Computed values

Sn3RhIr2Mn3Ti3 (Imm2, No. 44)
functional: r²SCAN+rVV10
cell volume per atom: 14.7 A^3/atom

In5GaCa (P4/mmm, No. 123)
functional: r2SCAN meta-GGA
cell volume per atom: 25.7 A^3/atom

MgLuPdAg (F-43m)
functional: DFT-LDA
cell volume per atom: 18.0 A^3/atom

Sr5BaSi2O10 (Fmm2, No. 42), -3.6% biaxial strain in the (001) plane
functional: r2SCAN meta-GGA
cell volume per atom: 14.2 A^3/atom

Ga4SrO7 (C2/c, No. 15)
functional: vdW-DF2
cell volume per atom: 15.5 A^3/atom
expt.: volume 14.11 Å³/atom (diffraction)

Heusler FeCo2Ge (Fm-3m), +1.6% uniaxial strain along [111]
functional: MS0
cell volume per atom: 11.6 A^3/atom

LiCa2PO (P4/mmm)
functional: DFT (PBEsol)
cell volume per atom: 16.8 A^3/atom

TiZrBe4 (Immm, No. 71), -1% biaxial strain in the (001) plane
functional: HISS
cell volume per atom: 12.1 A^3/atom

In3AuBa (I4mm, No. 107), +2% biaxial strain in the (110) plane
functional: r2SCAN meta-GGA
cell volume per atom: 28.5 A^3/atom

RbLiMgS2 (I-4m2)
functional: r2SCAN meta-GGA
cell volume per atom: 23.3 A^3/atom

Au3RbSi (R3m, No. 160)
functional: DFT (PBEsol)
cell volume per atom: 22.7 A^3/atom

SrCaS2 (R-3m)
functional: MACE-MPA-0 (machine-learned potential)
cell volume per atom: 25.6 A^3/atom

IrAg2Sc3 (P-3m1, No. 164)
functional: DFT-LDA
cell volume per atom: 17.5 A^3/atom

Sr4Te3 (R-3m, No. 166), at 2 GPa
functional: r2SCAN meta-GGA
cell volume per atom: 38.9 A^3/atom

SnAgLi2 (Fm-3m, No. 225)
functional: rev-vdW-DF2
cell volume per atom: 17.6 A^3/atom
expt.: volume 17.68 Å³/atom (diffraction)

SrCl4 (P-1, No. 2)
functional: r2SCAN meta-GGA
cell volume per atom: 29.6 A^3/atom

BAl3P3As (Pmm2, No. 25)
functional: BEEF-vdW
cell volume per atom: 19.1 A^3/atom

BaSe2O6 (R3, No. 146)
functional: HSE06+D3(BJ)
cell volume per atom: 23.5 A^3/atom

Ti2PdNiZn2In2 (P-4m2)
functional: MS-PBEl
cell volume per atom: 15.8 A^3/atom

CsH2N (Cm, No. 8), -1% biaxial strain in the (100) plane
functional: DFT (PBEsol)
cell volume per atom: 18.0 A^3/atom

NaKTeBr2Cl4 (C2, No. 5)
functional: rMS-RPBEl
cell volume per atom: 38.0 A^3/atom

PbRhTiLi (F-43m, No. 216), at 5 GPa
functional: r²SCAN+rVV10
cell volume per atom: 15.3 A^3/atom

wurtzite-kesterite SnZnAg2S4
functional: r2SCAN meta-GGA
cell volume per atom: 23.0 A^3/atom

GeSi6C (P-42m, No. 111)
functional: DFT (PBEsol)
cell volume per atom: 17.4 A^3/atom